crystal & symmetry & case & functional & remark & computed band gap [eV] & lab value \\
\hline
CuBiCl$_{4}$ (copper bismuth chloride) & R$\bar{3}$m & - & PBE & - & 0.8 & - \\
Zn2TiSnO6 & R3 & +1.5% uniaxial strain along [0001] & PW91 & - & 2.7 & - \\
Ba$_{2}$ScTaO$_{6}$ (barium scandium tantalum oxide) & Amm2 & +1% [010] uniaxial strain & PBE & - & 1.7 & unstrained Ba2ScTaO6 (Fm-3m): band gap 4.66 eV (powder, diffuse reflectance) \\
Y$_{3}$TaO$_{7}$ (yttrium tantalum oxide) & Cmcm & 16 GPa & PBEsol & - & 3.4 & - \\
CrGeTe3 & R-3 & - & LDA & doubtful: the gap is so narrow that the bands may be crossed or inverted & 0.1 & band gap 0.6 eV (indirect, approximate) \\
ordered In$_{0.125}$Al$_{0.875}$N & Cm & +1.6% [100] uniaxial strain & PBEsol & - & 2.5 & - \\
ordered Cd$_{0.5}$Hg$_{0.5}$Te & R3m & +4.5% [0001] uniaxial strain & rVV10 & - & 0.0 & - \\
WTeO$_{6}$ & Fm$\bar{3}$m & - & HSE06 & - & 3.1 & - \\
fluorite-type nickel disilicide & - & -3% [110] uniaxial strain & LDA & - & 0.0 & - \\
montroydite (HgO) & Pnma & +2.25% shear strain between [001] and [100] & HSE06@PBE & - & 2.2 & unstrained HgO (Pnma): band gap 2.19 eV (photoconductivity) \\
cadmium sulfide & F$\bar{4}$3m & lattice fixed to that of CdSe & GW (G₀W₀@PBE) & - & 1.4 & unstrained CdS (phase not stated): band gap 2.4 eV (bulk macrocrystals) \\
rutile MgF2 & P42/mnm & -0.5% biaxial strain in the (001) plane & r2SCAN & - & 8.1 & unstrained MgF2 (P42/mnm): band gap 12.4 eV (reflectance) \\
ThHg$_{2}$ intermetallic & P6$_{3}$/mmc & -3.6% biaxial strain parallel to (10$\bar{1}$0) & PBEsol & - & 0.0 & - \\
CaZn5 & P6/mmm & - & rSCAN & - & 0.0 & - \\
ordered ScIn$_{0.5}$Ga$_{0.5}$O$_{3}$ & R3 & - & GW (G₀W₀@PBE) & - & 4.7 & - \\
monoclinic hafnium oxide & P2$_{1}$/c & - & HSE06@PBE & - & 5.9 & band gap 5.7 eV (monoclinic) \\
ordered Cd$_{0.5}$Hg$_{0.25}$Zn$_{0.25}$Se & Cm & - & PBEsol0 & - & 1.2 & - \\
löllingite-type ruthenium diarsenide & - & - & GW (G₀W₀@PBEsol) & - & 0.8 & optical gap 0.8 eV (powder, 295 K, approximate, diffuse reflectance) \\
SrFePt intermetallic & Imma & - & PBE & - & 0.0 & - \\
ordered PbZr$_{0.5}$Ti$_{0.5}$O$_{3}$ & P4mm & - & PBE & - & 2.5 & - \\
BiSbS$_{3}$ & C2 & +3% biaxial (001) strain at constant perpendicular cell length & HSE06@PBE & - & 1.5 & - \\
GeBi2Te4 & - & sheet, +2% uniaxial strain along a shortest lattice vector, other dimensions held & SCAN & - & 0.3 & - \\
ordered W$_{0.75}$Mo$_{0.25}$S$_{2}$ & P$\bar{6}$m2 & - & PBE & - & 0.8 & W0.75Mo0.25S2 (alloy, P63/mmc): optical gap 1.9 eV (1 layer, reflectance contrast at room temperature) \\
ordered In$_{0.25}$Al$_{0.75}$N & P3m1 & - & HSE06@PBE & - & 2.3 & - \\
ordered SrZr$_{0.5}$Hf$_{0.5}$O$_{3}$ & Fm$\bar{3}$m & - & r2SCAN & - & 4.1 & - \\
GaYBN$_{3}$ & P3m1 & - & PBEsol0 & - & 3.2 & - \\
Li$_{2}$NbPO$_{6}$ & R3 & lattice fixed to that of Li$_{2}$NbSbO$_{6}$ & PBE0@PBE & - & 4.8 & - \\
zinc blende aluminum arsenide & - & - & PBE0@PBE & - & 2.7 & band gap 2.15 eV (300 K) \\
Pb$_{3}$ZrTi$_{2}$O$_{9}$ (lead zirconium titanium oxide) & Cm & - & PBEsol0 & - & 4.1 & - \\
FePtPdNi intermetallic & Pmmm & +2% [001] uniaxial strain & PW91 & - & 0.0 & - \\
Sn2GeSe6 & - & sheet & HSE06 & - & 1.1 & - \\
TiMo$_{3}$N$_{4}$ (titanium molybdenum nitride) & P$\bar{3}$m1 & +2% biaxial (0001) strain at constant perpendicular cell length & LDA & - & 0.0 & - \\